Computed values

According to EAM (force field), MoPd6Al (P4/mmm) has an atomic volume of 15 Å³/atom. At the LDA level, monoclinic B₃AlN₂As₂ (Cm) shows an atomic volume of 11 Å³/atom. At the PET-OMat-S (machine-learned potential) level, monoclinic Nb₄AsP₃ (Cm) shows an atomic volume of 17 Å³/atom. According to PET-OMAD-S (machine-learned potential), orthorhombic Mg₃SnSe₄ (Cmmm) has an atomic volume of 22 Å³/atom. According to r2SCAN, tetragonal ScAlN₂ (P4/mmm) (under 6 GPa) has an atomic volume of 10 Å³/atom. According to r²SCAN-L, B2 ruthenium monoaluminide (-0.5% (110) biaxial strain) has an atomic volume of 13 Å³/atom. Experiment gives unstrained RuAl (Pm-3m) a volume of 13.39 Å³/atom (diffraction). According to HSE06+D3(BJ), monoclinic InSbSeTe₂ (C2/m) has an atomic volume of 28 Å³/atom. According to r2SCAN, orthorhombic In₅P₃As₂ (Imm2) has an atomic volume of 27 Å³/atom. According to PBEsol, rutile-type zirconium(IV) oxide (+2% (001) biaxial strain) has an atomic volume of 13 Å³/atom. Experiment gives unstrained ZrO2 (P21/c) a volume of 11.88 Å³/atom (diffraction). At the PBEsol level, tetragonal V₂Ru₃Zn (P4/mmm) shows an atomic volume of 13 Å³/atom. According to r²SCAN+SOC, monoclinic CsRb₂NbSe₃Te (Cm) ([010] axis strained uniaxially by +3%) has an atomic volume of 40 Å³/atom. According to LDA, triclinic BiSb₃P₄Te₄ (P1) has an atomic volume of 28 Å³/atom. At the EAM (force field) level, monoclinic Ag₂Pd₂Ni (P2/m) shows an atomic volume of 15 Å³/atom. At the PBEsol level, rhombohedral HgZnS₂ (R3m) shows an atomic volume of 22 Å³/atom. At the PET-OMAD-S (machine-learned potential) level, monoclinic Pb₄SSe₂Te (C2/m) shows an atomic volume of 29 Å³/atom. At the PBEsol level, trigonal CaGaPO (P3m1) shows an atomic volume of 18 Å³/atom. At the WC level, cubic LiTlC (F-43m) shows an atomic volume of 14 Å³/atom. At the r2SCAN level, CdGa2SiN4 (I-42m) (at 10 GPa) shows an atomic volume of 11 Å³/atom. According to MACE-MPA-0 (machine-learned potential), tetragonal Sr₂Ag₂CoO₂S₂ (I4/mmm) has an atomic volume of 18 Å³/atom. At the HISS+SOC level, orthorhombic Ti₂Ga (Cmcm) shows an atomic volume of 16 Å³/atom. Experiment gives Ti2Ga (P63/mmc) a volume of 16.15 Å³/atom (diffraction). At the vdW-DF2 level, tetragonal RuWCN (I4₁md) shows an atomic volume of 12 Å³/atom. According to MS0, anti-CdCl2-type yttrium hypocarbide has an atomic volume of 23 Å³/atom. Measurements on it find a volume of 22.71 Å³/atom (diffraction). At the PBEsol level, tetragonal Sc₂RuIr (P4/mmm) shows an atomic volume of 16 Å³/atom. According to r2SCAN, Ca2SnS3 (P-3m1) has an atomic volume of 24 Å³/atom.